First-principles data

2H-MoS2 [P63/mmc], interstitial H by the study of a defect (r²SCAN+rVV10, against HSE06's band edges) => defect's formation energy in mid-gap, under the growth that favours it 2.00 eV
Mn3B(1 3 0) [No. 63] by r2SCAN => work function 4.64 eV
spinel zinc aluminum sulfide by HSE06 => calculated band gap 3.47 eV; vs experimental value: band gap = 3.42 eV (spinel)
CrIrWO6 [P42nm] by r²SCAN+U => largest atomic moment 2.38 μB, magnetisation 0.00 T, lead of parallel spins over the best other order -7 meV per magnetic atom
CdHfN2 [R-3m] by r²SCAN+rVV10 => volume 12.6 Å³ per atom
Ba2CeBiO6 [No. 2] by HSE06 => calculated band gap 1.23 eV
Cd2Al6Te11 [No. 5] by HSE06 => calculated least direct gap 2.46 eV, calculated band gap with spin-orbit coupling 2.17 eV
Pd5Au4Al(1 5 1) [No. 65] by PBEsol => surface energy 1.36 J/m²
YCo3Ge2 [No. 191] by r2SCAN => magnetic moment 0.00 μB per atom
Mg7Ti10N18 [No. 5] by r2SCAN => formation energy -1.57 eV per atom
Li2LaGdNb20O32 [P1] by HSE06 => calculated band gap 1.09 eV
Sr3TeSe2 [Immm], (001) surface by r²SCAN+rVV10 => surface energy 0.46 J/m²
Pa2CuAu3(1 1 1) [No. 69] by PET-MAD, on structures that it relaxed and DFT didn't (remark: on the Au side of (111), O next to Pa, H to Au and Pa) => barrier to splitting adsorbed H2O by a learned potential, which relaxed the structures 0.28 eV, transition-state energy for splitting H2O by a learned potential, which relaxed the structures -0.95 eV, energy of H2O's fragments side by side by a learned potential, which relaxed the structures -2.31 eV
Lu2Co3O7 [Pnnm] by r2SCAN => volume 11.6 Å³ per atom
Th3W4N12 [No. 146] by r2SCAN => magnetic moment 0.00 μB per atom
Bi2Ge2O7 [No. 12] by a search for surface states (r²SCAN) (remark: may differ on a face or cut of like energy) => calculated reach of empty surface states into the gap 0.00 eV, calculated reach of filled surface states into the gap 0.00 eV, calculated part of the gap that surface states fill 0.00 eV
YbPtAuIn [No. 216] by PBEsol => shear modulus 26 GPa, Young's modulus 72 GPa
LaTh2SbTe2 [No. 164] by r²SCAN+rVV10 => density 8.39 g/cm³, energy above competing phases 27 meV/atom, cohesive energy 5.50 eV/atom, states at Fermi level 0.77 per eV per atom
NaSr2YOs4Si4 [No. 123] by r2SCAN => formation energy -0.57 eV per atom
HgGe20Sb3I3 [No. 223] by r²SCAN+rVV10 => shear modulus 48 GPa, Young's modulus 116 GPa
Ba3Y2Ge3O12 [Ia-3d] by r2SCAN => magnetic moment 0.00 μB per atom
CoIr2Zn [No. 187] by r2SCAN => largest atomic moment 2.18 μB, magnetisation 0.63 T, size of the spin polarisation at Fermi level 8 %, lead of parallel spins over the best other order 46 meV per magnetic atom
rubidium perrhenate [No. 62] by HSE06 => calculated band gap 5.97 eV
W2Be3Si [Cmcm], (110) surface by r2SCAN => work function 4.88 eV
Ti8N7 [No. 212] by r2SCAN => volume 10.1 Å³ per atom
double perovskite Ba2ScSbO6 by r²SCAN, of the electrons alone, at long wavelengths => refractive index 2.049, birefringence 0.000
Mo3N2 [R-3m], (01-12) surface by r2SCAN => surface energy 2.78 J/m²
disodium tin trioxide [No. 15] by r2SCAN => volume 12.0 Å³ per atom
Li4Sr3CaGa3AlN8 [No. 2] by an estimate of Ce³⁺'s light (r²SCAN+U ΔSCF and a learned potential's force constants) => estimated Stokes shift of Ce³⁺ 0.22 eV, estimated width of each of Ce³⁺'s two emission bands at 300 K 201 meV
Ho2ZrRe2Si3 [No. 63] by r2SCAN => bulk modulus 135 GPa
Cs2SnS3(1 1 1) [No. 63] by r2SCAN => ionization energy 4.56 eV
Ru2PtGa4(0 1 0) [No. 38] by r2SCAN => work function 4.77 eV